DFT results

Crystal & Symmetry & Case & Method & Remark & Result & experiment \\
\hline
Nb2AsP & No. 7 & 12 GPa & DFT (PBE) & - & a-axis lattice constant 4.743 Å; unit-cell parameter b 4.743 Å; lattice parameter c 6.109 Å; theoretical density 7.650 g/cm³; average nearest-neighbor distance 2.518 Å; shortest center-to-vertex distance in the As coordination polyhedron 2.536 Å & - \\
AlBN2 & No. 38 & 3 GPa & GLLB-SC & - & average electron effective mass 0.49 m_e & - \\
ZnSiSe3 & No. 161 & cell parameters taken from ZnSiS3 & MACE-MPA-0 (machine-learned potential) & - & C44 15.18 GPa & - \\
CsBe2BO3F2 & No. 155 & - & r²SCAN+D3(BJ) & - & atomic volume 13.4 Å3/atom & volume = 13.58 Å³/atom (293 K, diffraction) \\
Sn2S3Se & - & sheet, cell parameters taken from W2S3Se & DFT (LDA) & doubtful & electron work function 5.48 eV & - \\
Pb2STe & Pm & - & DFT (PBE) & - & atomic volume 33.2 Å3/atom & - \\
Li2VSe2 & No. 115 & ferromagnetic & DFT (PBEsol) & - & total magnetic moment per atom 0.60 Bohr magnetons per atom & - \\
In2AlP2Sb & Imm2 & - & PET-MAD-S 1.6 (machine-learned potential) & - & ΔH_f -0.34 eV atom⁻¹ & - \\
HfZrN2 & No. 129 & under biaxial strain of -3.6% in the (110) plane, other dimensions fixed & DFT (PBE) & doubtful & N(E) within ~0.4 eV of E_F 0.277 states/eV per atom & - \\
MgCl2 & P42/mnm & -2% biaxial strain in the (001) plane & PBE+D3 & - & harmonic average of the effective mass of holes over crystal directions 1.458 m_e; strain energy 3.822 meV atom⁻¹; ⟨σ_∥⟩ (tension positive) -1.395 GPa & - \\
MgSn3O4 & No. 38 & - & HSE06@PBE & - & calculated band-gap energy 1.56 eV & - \\
Y2Al3BN6 & No. 8 & cell parameters taken from In2Al3BN6 & GLLB-SC & doubtful & harmonic average of the effective mass of holes over crystal directions 1.680 m_e & - \\
MnP-type NiSi & Pnma & at 6 GPa & DFT (PBEsol) & - & N(E) within ~0.2 eV of E_F 0.241 states/eV per atom & - \\
B2 YAu & - & - & DFT (PBEsol) & - & atomic volume 22.3 Å3/atom & volume = 22.54 Å³/atom (diffraction) \\
Ag2Ni2OF6 & Fd-3m & - & PBE+U & - & ΔH_f -1.75 eV atom⁻¹ & - \\
SnSi5C6 & No. 5 & +1.6% isotropic strain within the (100) plane & HSE06@PBE & - & calculated smallest direct gap 2.318 eV & - \\